First-principles data

At the SevenNet-0 (machine-learned potential) level, Zn2TlNaF6 [Pmm2, orthorhombic] (at 2.5 GPa) shows a mean atomic volume of 14 Å³ per atom.
According to PBEsol, Al4Cu3Ni [P4/mmm, tetragonal] has an a-axis lattice constant of 2.936 Å, a length of lattice vector c of 11.67 Å, a crystal density of 5.899 g/cm3, an average nearest-neighbor distance of 2.523 Å, a minimum first-shell coordination distance d_min of Al of 2.488 Å and a longest Al–neighbour distance in the first coordination sphere of 2.978 Å.
At the PBEsol level, TiCr2S4 [C2/m, monoclinic] (+1% uniaxial strain along [001]) shows a longest S–neighbour distance in the first coordination sphere of 2.455 Å and an average Poisson strain of -0.252 %.
According to LAK, ordered Ge0.25Si0.75 [P3m1, trigonal] has a calculated energy band gap of 1.1 eV.
According to PET-OMat-S (machine-learned potential), Y2GaN3 [I4/mmm] has a bulk modulus B of 143 GPa.
According to GFN1-xTB (tight binding), a two-dimensional structure of MoSnNb2S8 (+3.2% uniaxial strain along a shortest lattice vector, other dimensions held) has an E(ε) − E(0) of 5.842 meV atom⁻¹ and a 2D uniaxial stress σ (positive in tension) of 1.903 N/m.
According to RPBE, ordered Hf0.5Zr0.5Zn3 [I4mm, tetragonal] (on the lattice of HfZrAl6) has a D(E) averaged from about 0.2 eV below to about 0.2 eV above EF of 0.715 states/eV per atom.
According to PBEsol, wurtzite mercury sulfide [P63mc, hexagonal] (started as wurtzite) has a mean atomic volume of 26 Å³ per atom. Experiment gives HgS (F-43m) a volume of 25.05 Å³/atom (diffraction).
According to WC, K2VNbO6 [Fm-3m] (remark: doubtful: it includes the strain energy of another functional's geometry) has an enthalpy of formation of -2.4 eV atom⁻¹.
At the PBEsol level, ordered Ge0.5Si0.5O2 [P21, monoclinic] (+1.6% biaxial strain in the (001) plane) shows a mean atomic volume of 15 Å³ per atom.
At the PBEsol level, iron digermanide [Fmmm, orthorhombic] (+2% biaxial strain in the (110) plane, other dimensions held) shows an average nearest-neighbor distance of 2.528 Å, a minimum first-shell coordination distance d_min of Fe of 2.490 Å and a longest Fe–neighbour distance in the first coordination sphere of 2.561 Å.
According to r2SCAN0, ScY2InO6 [R3] has a calculated smallest direct gap of 6.506 eV.
At the GFN1-xTB (tight binding) level, 3C-silicon carbide shows a reciprocal of the direction-averaged inverse hole effective mass of 0.725 m0. Experiment gives it a hole mass of 0.45 m_e (3C).
According to PBE+D3(BJ), ordered InSe0.75S0.25 [P3m1, trigonal] has a single-crystal elastic constant C13 of 12.99 GPa, a single-crystal elastic constant C33 of 35.10 GPa and a single-crystal elastic constant C44 of 10.49 GPa.
According to PET-OMat-S+D3(BJ) (machine-learned potential), TaVO5 [Pnma] has a mean atomic volume of 17 Å³ per atom. When it is measured, the volume is 16.19 Å³/atom (diffraction).
According to PET-OMat-S (machine-learned potential), bismuth scandate [P3m1, trigonal] (remark: doubtful: the cell is unstable against strain in DFT) has a single-crystal elastic constant C11 of 146.9 GPa, a single-crystal elastic constant C12 of 133.9 GPa, a single-crystal elastic constant C13 of 60.31 GPa, a single-crystal elastic constant C33 of 104.0 GPa and a single-crystal elastic constant C44 of 47.79 GPa.
According to PBE, Fe2Ge3 [P-4c2, tetragonal] (remark: doubtful: it includes the strain energy of another functional's geometry) has an enthalpy of formation of -0.1 eV atom⁻¹.
According to HSE06@PBE, orthorhombic lead chloride (+3.6% biaxial strain in the (010) plane) (remark: doubtful: the k-points may have missed a band edge, or a crossing of bands) has a calculated smallest direct gap of 4.991 eV. In the lab, unstrained PbCl2 (orthorhombic, Pnma) shows a band gap of 4.88 eV (298 K).
According to PBE, cobalt digermanide [Cmce, orthorhombic] has a D(E) averaged from about 0.4 eV below to about 0.4 eV above EF of 0.405 states/eV per atom.
At the HSE06 level, RuTiSr2O6 [P4/mmm, tetragonal] (at 4.5 GPa) shows a calculated energy band gap of 0.0 eV.
According to PBEsol, a two-dimensional structure of tungsten disulfide (+1% biaxial strain in its plane) has an E_vac − E_VBM of 5.8 eV.
At the PBEsol level, ErNbO2 [R-3m] shows a mean atomic volume of 12 Å³ per atom.
According to LDA, MnC2O6 [P21/c, monoclinic] (spins alternating (001) planes) has a highest spin moment of any atom of 2.498 μ_B.
According to PET-OMat-S (machine-learned potential), Co4Nb2TaTi [Amm2, orthorhombic] has a bulk modulus B of 189 GPa.